DFT results

monoclinic PbNb2O6 (C2/c) | HSE06 | volume 13.2 Å³/atom; vs measured: PbNb2O6 (R3m): volume 13.62 Å³/atom (diffraction)
monoclinic LaLu3S6 (P2_1/m) | r²SCAN | shear modulus 40 GPa | Young's modulus 102 GPa
monoclinic Zr4N5 (C2/m) | r²SCAN | ratio of the second-greatest to the greatest of the three principal plasma energies 0.67 | share of sunlight that a flat surface absorbs 65 % | transmittance of daylight through a film 10 nm thick 83 % | plasmonic quality −ε1/ε2 at 633 nm 0.00 | reflectance at 633 nm 26 % | contrast of the reflectance between polarisations at 633 nm 28 points
tetragonal BaCaTe4 (P4/nbm) | r²SCAN | shear modulus 20 GPa | Young's modulus 51 GPa
tetragonal Al2SbAs (I-42d) | HSE06+D3 | formation energy -0.35 eV/atom
trigonal Sr3MgTa2O9 (P-3m1) | r²SCAN | formation energy -3.31 eV/atom
LaGeBO5 stillwellite (P3_1) | HSE06 | computed band gap 6.09 eV
TlSrCl3 (Pnma) | HSE06 | computed band gap 5.22 eV
Y3AlO (Pm-3m), element: O, hole: whole | r2SCAN, with a whole hole | first inflection of the O K edge with a whole hole 531.6 eV | first peak of the O K edge with a whole hole 532.17 eV | cross-section at the first peak of the O K edge with a whole hole 0.912 Mb | tallest peak of the O K edge with a whole hole 536.4 eV
spinel CuInSnS4 (Imma) | r²SCAN | computed least direct gap 0.80 eV; vs measured: CuInSnS4 (I-4): band gap 1.4 eV (nanostructure, UV-vis absorption)
tetragonal KBa4O5 (I4/m), (110) surface plane | r2SCAN+rVV10 | surface energy 0.59 J/m2
triclinic SrGeO3 (P-1) | HSE06 | computed band gap 5.36 eV; vs measured: SrGeO3 (cubic perovskite, Pm-3m): band gap 2.7 eV
triclinic Ba10Bi7Nb3O30 (P-1), (10-1) surface plane | r2SCAN+rVV10 (remark: perhaps lowered by a distortion) | surface energy 0.85 J/m2
monoclinic Cs2Mo3O10 (C2/c) | r2SCANh, of the electrons alone, at long wavelengths | birefringence 0.075 | refractive index 1.709
orthorhombic Cu3PS4 (Pmn2_1) | r2SCAN, for one domain at 0 K | size of the longitudinal piezoelectric coefficient d along c 1.9 pC/N
LaNiCd (Cmcm) | r²SCAN | volume 22.4 Å³/atom
cubic Nb9Mo7 (Pm-3m) | r²SCAN | density 9.30 g/cm³ | energy above competing phases 11 meV/atom | cohesive energy 6.19 eV/atom | states at Fermi level 0.61 per eV per atom
rhombohedral Mn2AlCr3Se8 (R-3m) | HSE06 | computed least direct gap 1.91 eV
zircon-type ScVO4 | phonons at Γ and the response to a field (r2SCAN) | static permittivity, as AMSET was given it 17.6 | polar phonon's effective energy 71 meV
NaIn2Ga (Pnma), (013) surface | r2SCAN+rVV10 | surface energy 0.63 J/m2
FeSi-type RuSi | PBE0 | volume 12.8 Å³/atom
monoclinic HfNF (P2_1/c), temperature: 300, mass of: Hf, mass: 91.2 | Boltzmann equation in the hybrid HSE06, with Hf's mass set to 91.2 | share of the lattice thermal conductivity that is tunnelling between modes at 300 K by the Boltzmann equation in HSE06, with one element's mass changed 12.78 % | share of the heat-carrying phonons' scattering that is by four-phonon collisions at 300 K by the Boltzmann equation in HSE06, with one element's mass changed 12.7 % | free path beyond which half of the heat is carried at 300 K by the Boltzmann equation in HSE06, with one element's mass changed 3.2 nm | lattice thermal conductivity along a at 300 K by the Boltzmann equation in HSE06, with one element's mass changed 2.83 W/(m K) | lattice thermal conductivity along b at 300 K by the Boltzmann equation in HSE06, with one element's mass changed 5.12 W/(m K) | lattice thermal conductivity along c at 300 K by the Boltzmann equation in HSE06, with one element's mass changed 6.18 W/(m K)
tetragonal Mg4Te3Se (P-4m2) | r²SCAN | computed Kane energy of the transition across the least direct gap 3.97 eV
hexagonal InNbS2 (P-6m2) | r²SCAN | volume 20.2 Å³/atom